Calculations on Nb₂V₂GeSi (P4mm, #99) with r2SCAN+SOC yield a density of states within about 0.2 eV of the Fermi energy of 0.503 states/eV per atom.

With v2-sregTM, we obtain for SrMg₂Cu (R3m, #160) a density of states within about 0.2 eV of the Fermi energy of 0.667 states/eV per atom and an average band velocity magnitude at E_F of 5.603 10⁵ m/s.

Calculations on ZrTaIr₂ (Pm, #6) with optB88-vdW yield a formation energy from the elements of -0.76 eV atom⁻¹.

With HISS, we obtain for TlIn3H4S4 (P1) a theoretical band gap E_g of 2.50 eV.

Calculations on HgZn₃S₃Te (P3m1, #156) with PET-MAD-S 1.6 (machine-learned potential) yield a C44 of 20.29 GPa, a Poisson's ratio (Voigt–Reuss–Hill average) of 0.329, a longitudinal sound velocity v_l (polycrystalline) of 4.082 km s⁻¹, an isotropic aggregate V_S of 2.062 km s⁻¹ and an elastic Debye temperature θ_D of 241.0 K.

With r2SCAN meta-GGA, we obtain for VPd₂Al (Fm3̄m, #225) (with the lattice vectors of VNi₂Al) a mean NN distance of 2.489 angstrom and a ⟨d_NN⟩ (Pd site, 8-fold coordination) of 2.489 angstrom.

Calculations on 2H-Ag (-2% (112̄0) biaxial strain) with r2SCAN meta-GGA yield a density of states within about 0.2 eV of the Fermi energy of 0.264 states/eV per atom, an average band velocity magnitude at E_F of 14.25 10⁵ m/s, a strain-induced change in total energy of 4.705 meV/atom and a mean in-plane normal stress in the tension-positive convention of -2.270 GPa.

With PBEsol+DMFT, we obtain for FeTaTe₃ (P2₁/m, #11) a maximum long-time d-shell magnetic moment in the paramagnetic phase of 2.099 μB and a largest instantaneous d-shell magnetic moment of 2.461 μB.

Calculations on Au₂AgZn (P4/mmm, #123) with HSE06 hybrid DFT yield a bulk modulus B_0 of 118 GPa.

With optB88-vdW, we obtain for ordered Hf₀.₅Zr₀.₅O₂ (Pmmn, #59) a theoretical band gap E_g of 4.23 eV.

Calculations on Au₄In₇Pd (P4̄3m, #215) with HSE06 hybrid DFT yield a formation energy from the elements of -0.24 eV atom⁻¹.

Calculations on ZrIrZnIn (F-43m) (+2% uniaxial strain along [110]) with r2SCAN meta-GGA (remark: without LO-TO splitting) yield a highest Γ-point phonon frequency of 201 cm-1.

With B1WC, we obtain for TiNH (F4̄3m, #216) (with the lattice vectors of ZrNH) a theoretical direct gap E_g,dir of 1.383 eV.

With r2SCAN meta-GGA, we obtain for MgAlIn₂ (I4̄m2, #119) (+3% (001) biaxial strain) a lattice constant a of 4.498 angstrom, a c of 8.858 angstrom, a volumetric mass density of 5.205 g/cm³, a mean NN distance of 3.156 angstrom, a shortest Mg nearest-neighbour distance of 3.156 angstrom and a longest Mg bond length in the first coordination shell of 3.181 angstrom.

With rVV10, we obtain for MoOBr₂I₂ (C2/m, #12) (+0.75% (001) biaxial strain) (remark: without LO-TO splitting) a highest Γ-point phonon frequency of 401 cm-1.

With PET-OMAD-S+D3(BJ) (machine-learned potential), we obtain for Mg₆Se₅O (P31m, #157) an elastic Debye temperature θ_D of 260.9 K.

Calculations on ordered CaSe₀.₂₅Te₀.₇₅ (Cmmm, #65) (uniaxial strain ε = +1.5% along [010]) with HSE12s yield a theoretical band gap E_g of 2.37 eV.

With r2SCAN meta-GGA, we obtain for Li₂BiSbO₄ (P2/m, #10) a formation energy from the elements of -1.29 eV atom⁻¹.

Calculations on Ti₂PdAg (Fm3̄m, #225) with HSEsol yield a density of states within about 0.2 eV of the Fermi energy of 0.452 states/eV per atom, a spin polarization near the Fermi level of -9.93 % and a max. atomic spin moment m_s of 1.101 μB.

Calculations on CoAuIn (Imma, #74) with HSE06 hybrid DFT yield a bulk modulus B_0 of 117 GPa.

Calculations on KHBr₂ (R3̄m, #166) (with the lattice vectors of KHCl₂) with r2SCAN+D3(BJ) yield a theoretical band gap E_g of 5.46 eV.

Calculations on K₂GeMoN₄ (I4̄, #82) with r2SCAN meta-GGA yield a lowest zone-centre optic mode frequency (negative when imaginary) of 85.01 cm-1.

With GGA-PBEsol, we obtain for TiTaMnNi (F4̄3m, #216) (+0.5% (001) biaxial strain) a volume of 13.5 Å^3/atom.

Calculations on ordered In₀.₅Al₀.₅P (I4̄2d, #122) ((001) in-plane biaxial strain of +3%, no out-of-plane cell relaxation) with HSE06 hybrid DFT yield a mean NN distance of 2.466 angstrom, a shortest In nearest-neighbour distance of 2.601 angstrom and a longest In bond length in the first coordination shell of 2.601 angstrom.

With HISS, we obtain for D019 Fe3Ga (P63/mmc) (+1.6% uniaxial strain along [0001]) a density of states within about 0.2 eV of the Fermi energy of 0.401 states/eV per atom, a spin polarization near the Fermi level of -31.38 % and a max. atomic spin moment m_s of 3.145 μB. Measurements on unstrained Fe3Ga (Fm-3m) find an ordered moment of 2.18 μB (for Fe, 298 K, site D).

With r2SCAN+rVV10, we obtain for Cr₂InB₂ (Cmmm, #65) (remark: doubtful: it includes the strain energy of another functional's geometry) a formation energy from the elements of -0.07 eV atom⁻¹.

With TASK, we obtain for Cd₃ZnS₃Te (R3m, #160) a hole eff. mass (directional harmonic avg.) of 0.425 m_0.

Calculations on VP4 (C2/c) (-1.6% biaxial strain in the (100) plane) with HSE06 hybrid DFT yield a theoretical band gap E_g of 0.00 eV.

Calculations on ZnInF5 (C2/c) with DFT-LDA yield a volume of 13.1 Å^3/atom.

Calculations on Sr₂SnO₄ (Cmce, #64) (-2% (100) biaxial strain) with DD-RSH-CAM yield a theoretical band gap E_g of 6.52 eV. When unstrained Sr2SnO4 (Cmce) is measured, the optical gap is 4.6 eV (roughly, at an unstated temperature, by optical absorption).

With HISS+SOC, we obtain for NaAg₄Cl₅ (I4/mmm, #139) an electron effective mass m* of 0.33 m_0.

With PBEsol+DMFT, we obtain for V₂NP (P6₃/mmc, #194) a maximum long-time d-shell magnetic moment in the paramagnetic phase of 0.261 μB, a largest instantaneous d-shell magnetic moment of 1.823 μB and a quasiparticle mass enhancement factor m*/m_b of 1.343.